DFT results

CdTiO3 (Pna21), -2.25% biaxial strain in the (010) plane by PBEsol → lattice constant a 5.295 Å, lattice constant b 5.391 Å, lattice constant c 7.478 Å, density 6.480 g/cm³, mean distance to the nearest neighbour 1.993 Å, shortest distance from Ti to its first shell of neighbours 1.927 Å [observed: CdTiO3 (Pna21): a = 5.417, b = 5.348, c = 7.615 Å (diffraction, on the paper's own axes); unstrained CdTiO3 (orthorhombic, Pnma): density 6.5 g/cm³ (298 K)]
CrB-type niobium monoboride, (010) in-plane biaxial strain of +2% by r2SCAN → lattice constant a 3.362 Å, lattice constant b 8.668 Å, lattice constant c 3.230 Å, density 7.319 g/cm³, mean distance to the nearest neighbour 2.180 Å, shortest distance from Nb to its first shell of neighbours 2.443 Å [observed: NbB (Cmcm): a = 3.298, b = 8.724, c = 3.166 Å (diffraction, on the paper's own axes); unstrained NbB (Cmcm): density 7.5 g/cm³]
MnCoNi2 (Pmmm), (001) in-plane biaxial strain of +0.75% by PBEsol → lattice constant a 2.481 Å, lattice constant b 3.529 Å, lattice constant c 4.919 Å, density 8.917 g/cm³, mean distance to the nearest neighbour 2.433 Å, shortest distance from Ni to its first shell of neighbours 2.407 Å
thiourea (thiocarbamide) phase VI (Pnma), 3 GPa by r²SCAN+D3(BJ) → lattice constant a 6.634 Å, lattice constant b 24.17 Å, lattice constant c 5.391 Å, density 1.755 g/cm³, mean distance to the nearest neighbour 1.140 Å, shortest distance from S to its first shell of neighbours 1.702 Å
ordered NbSe0.5S0.5 (Pmm2), 50% unlike-species pairs, Pmm2 ordering by r2SCAN → lattice constant a 3.359 Å, lattice constant b 3.395 Å, lattice constant c 11.79 Å, density 7.333 g/cm³, mean distance to the nearest neighbour 2.538 Å
NiO (R-3m), +1.5% uniaxial strain along [1-100] by PBEsol → lattice constant a 2.953 Å, lattice constant c 7.040 Å, density 7.070 g/cm³, mean distance to the nearest neighbour 2.059 Å, shortest distance from Ni to its first shell of neighbours 2.059 Å, longest distance from Ni to its first shell of neighbours 2.070 Å [observed: unstrained NiO (NaCl type, rhombohedrally distorted, R-3m): a = 4.18 Å; unstrained NiO (trigonal, R-3m): density 6.79 g/cm³ (296 K, X-ray density)]
Cu2ZnO4 (I41/a), -2.4% biaxial strain in the (001) plane by r2SCAN → lattice constant a 5.220 Å, lattice constant c 9.660 Å, density 6.472 g/cm³, mean distance to the nearest neighbour 1.855 Å, shortest distance from Cu to its first shell of neighbours 1.818 Å, longest distance from Cu to its first shell of neighbours 1.841 Å
CaPdBN (P4/nmm), (110) in-plane biaxial strain of +1% by r2SCAN → lattice constant a 3.780 Å, lattice constant c 7.684 Å, density 5.182 g/cm³, mean distance to the nearest neighbour 1.858 Å, shortest distance from B to its first shell of neighbours 1.367 Å, longest distance from B to its first shell of neighbours 1.367 Å [observed: unstrained CaPdBN (tetragonal, P4/nmm): a = 3.774, c = 7.609 Å]
Ge5Si4C (Imm2), +1.5% biaxial strain in the (001) plane by r2SCAN → lattice constant a 3.814 Å, lattice constant b 3.859 Å, lattice constant c 26.56 Å, density 4.141 g/cm³, mean distance to the nearest neighbour 2.304 Å, shortest distance from Ge to its first shell of neighbours 2.211 Å
ordered Hg0.5Zn0.5S0.75Te0.25 (R3m), (11-20) in-plane biaxial strain of +1% by r2SCAN → lattice constant a 4.104 Å, lattice constant c 41.52 Å, density 6.282 g/cm³, mean distance to the nearest neighbour 2.451 Å, shortest distance from Zn to its first shell of neighbours 2.322 Å, longest distance from Zn to its first shell of neighbours 2.475 Å
CdHgZnTe3 (I4mm), at 1 GPa by r2SCAN → lattice constant a 4.196 Å, lattice constant c 17.97 Å, density 7.993 g/cm³, mean distance to the nearest neighbour 2.909 Å, mean distance from the Cd site to its 6 nearest neighbours 2.986 Å
SnGeSeTe (R3m), +3% uniaxial strain along [0001] by r²SCAN+rVV10 → lattice constant a 4.163 Å, lattice constant c 44.38 Å, density 5.952 g/cm³, mean distance to the nearest neighbour 2.825 Å, shortest distance from Te to its first shell of neighbours 2.822 Å, longest distance from Te to its first shell of neighbours 3.393 Å
C15H26O3S (P1), at 0.5 GPa by rVV10 → lattice constant a 5.050 Å, lattice constant b 6.243 Å, lattice constant c 12.22 Å, density 1.352 g/cm³, mean distance to the nearest neighbour 1.126 Å, shortest distance from O to its first shell of neighbours 0.987 Å
Sc2Pd2Pb (P4/mbm) by r2SCAN → lattice constant a 7.657 Å, lattice constant c 3.320 Å, density 8.700 g/cm³, mean distance to the nearest neighbour 2.820 Å, shortest distance from Pb to its first shell of neighbours 3.014 Å, longest distance from Pb to its first shell of neighbours 3.320 Å
C18H10Cl2N2O4 (P21/c), 6 GPa by r²SCAN+D3(BJ) (remark: doubtful) → lattice constant a 11.86 Å, lattice constant b 3.284 Å, lattice constant c 16.99 Å, mean distance to the nearest neighbour 1.197 Å
Pb2CdSSe2 (I4mm), -1.6% biaxial strain in the (001) plane by r2SCAN → lattice constant a 4.179 Å, lattice constant c 17.81 Å, density 7.654 g/cm³, mean distance to the nearest neighbour 2.823 Å, shortest distance from Pb to its first shell of neighbours 2.908 Å, longest distance from Pb to its first shell of neighbours 3.270 Å